Simulation summary

At the DFT (PBE) level, Cd3Zn3S4Se2 in P3m1 shows a cell length a of 4.074 angstrom and a lattice constant c of 20.21 angstrom.
At the DFT (PBEsol) level, GeSi2 (11-20) in P3m1 (3.9-Å-thick slab passivated with hydrogen) shows an ionization potential (IP) of 5.01 eV.
At the GFN1-xTB (tight binding) level, In6P4SbAs in C2 shows a bulk modulus of 58 GPa.
According to DFT-LDA, Si2CGe (11-20) in R3m (6.6 Å thick) has a DOS within ~0.2 eV of E_F of 0.330 states/eV per atom.
According to DFT-LDA, HfTaC2 in P4/mmm has a volume of 11.3 Å³/atom.
At the HSE06 hybrid DFT level, Zn3S2Se (11-20) in P3m1 (7.7 Å thick) shows a calculated energy gap of 3.46 eV.
According to PET-OMat-S+D3(BJ) (machine-learned potential), a neutral Ge vacancy in Ge2SiN4 in I-42d (28-atom cell, from the pure elements) has a ΔE_f of 8.22 eV.
According to MACE-MPA-0 (machine-learned potential), Y3NbO7 in Cmcm has an E_form of -3.45 eV atom⁻¹.
At the DFT (PBE) level, a neutral Te vacancy in TaNbS2Te2 in P-6m2 (24-atom cell) (remark: doubtful) shows a DOS within ~0.4 eV of E_F of 0.678 states/eV per atom.
According to SevenNet-l3i5 (machine-learned potential), SnGeS2 in Cm (remark: doubtful: it relaxed to a cell whose proportions differ from the given one's by over 8%) has an E_form of -0.32 eV atom⁻¹.
At the PBE0@PBE level, a nanosheet of skippenite (Bi2Se2Te) in R-3m (3L) shows a calculated minimum direct band gap of 1.606 eV. As measured, bulk Bi2Se2Te (alloy, R-3m) has a band gap of 0.25 eV (ARPES at 10-80 K).
According to r2SCAN meta-GGA, a neutral Ti-site vacancy (site 1 of 4) in Ti9WGe6 in Amm2 (supercell of 32 atoms) has a DOS within ~0.4 eV of E_F of 0.695 states/eV per atom.
According to HSE03, the (11-20) facet of SiC (carborundum) in P-6m2 (6.2 Å thick) has an ionization potential (IP) of 5.49 eV. Experiment gives SiC (phase not stated) an ionisation energy of 6.5 eV (approximate value).
According to r2SCAN+D3(BJ), 3R-molybdenum(IV) selenide in R3m has a calculated largest energy gap near the Fermi level of 0.978 eV and a calculated HOMO-LUMO energy gap ΔE_HL of 0.978 eV. Measurements on MoSe2 (R3m) find an optical gap of 1.54 eV (nanostructure, 1 layer, photoluminescence).
At the PW91 level, Al2PAs (11-20) in R3m (13.8 Å thick) shows a calculated energy gap of 0.92 eV.
At the r2SCAN meta-GGA level, 6H-zinc monosulfide shows a cell length a of 3.809 angstrom, a lattice constant c of 18.68 angstrom, a density ρ of 4.137 g cm⁻³, a mean nearest-neighbour distance of 2.333 angstrom and a minimum nearest-neighbour distance of 2.332 angstrom. In experiments on it, a = 3.82, c = 18.72 Å (6H) and the density is 4.099 g/cm³ (6H).
According to r2SCAN meta-GGA, cubic cadmium(II) selenide (110) in F-43m (11.0 Å thick) has a surface formation energy of 0.37 J m⁻².
According to DFT-LDA, a nanosheet of SnGeSe4 in C2/m (2L) has a DOS within ~0.2 eV of E_F of 0.150 states/eV per atom.
At the SevenNet-0 (machine-learned potential) level, a neutral K-site vacancy in B1 potassium iodide (in the potassium-rich limit, using a cell of 32 atoms) shows a ΔE_f of 2.29 eV.
According to DFT (PBEsol), O substituting for Cl in LiCl in Immm (under +1.6% of biaxial strain in the (110) plane, 1 in 16) has a cell length a of 3.479 angstrom, a lattice constant b of 3.636 angstrom, a lattice constant c of 5.142 angstrom, a mean dopant-site bond length (CN = 6) of 2.324 angstrom and a volume change per atom of -2.019 %.
At the TPSS level, W substituting for Hf (site 1 of 2) in Hf4ZrC5 in R-3m (25% W) shows a DOS within ~0.4 eV of E_F of 0.213 states/eV per atom.
At the DFT-LDA level, TaNbAsP (100) in Imm2 (10.0 Å thick) shows a mean nearest-neighbour distance of 2.476 angstrom, a vertical distance between the film's topmost and bottommost nuclei of 8.617 angstrom and a minimum nearest-neighbour distance of 2.356 angstrom.
According to HSE06@PBE, a sheet of SnPtS4 in P2/m (4 layers) has an EA of 4.71 eV.
At the r2SCAN+SOC level, body-centered cubic molybdenum (110) (13.4 Å thick) shows a calculated energy gap of 0.00 eV. When bulk Mo (Im-3m) is measured, the band gap is 0 eV (a metal, no gap).